Computed values

formula  space group  system  method  computed smallest direct gap [eV]  measured
MgZnO2  P3m1  -1.5% biaxial strain in the (0001) plane  DFT (LDA)  1.599  MgZnO2 (alloy, P63mc): band gap 4.5 eV (film)